DFT results

Task: estimate the r²SCAN+U result for monoclinic CuO.
Answer: mean atomic volume 10.6 Å3/atom
As measured, it has a volume of 10.13 Å³/atom (diffraction).

Q: What does DFT-r2SCAN give for Hf₅O₂N₅ in C2/m, monoclinic?
A: The mean atomic volume is 11.6 Å3/atom.

Q: What does DFT-PBEsol give for HoScZn in Pnma?
A: The mean atomic volume is 22.1 Å3/atom.

Task: estimate the r²SCAN+rVV10 result for ordered CdSe₀.₂₅S₀.₇₅ in R3m, rhombohedral.
Answer: mean atomic volume 25.8 Å3/atom

Q: What does DFT-r2SCAN give for Mg₂Pt₃O₈ in C2/m, monoclinic?
A: The mean atomic volume is 11.6 Å3/atom.

Task: estimate the DFT-r2SCAN result for rock-salt SrO in Fm-3m.
Answer: mean atomic volume 17.2 Å3/atom
Measurements on it find a volume of 17.18 Å³/atom (diffraction).

Q: What does DFT-HSE06 give for HfTiNb₄O₈N₄ in C2/m, monoclinic?
A: The mean atomic volume is 13.3 Å3/atom.

Task: estimate the DFT-r2SCAN result for LiVO₃ in Cc, monoclinic.
Answer: mean atomic volume 15.2 Å3/atom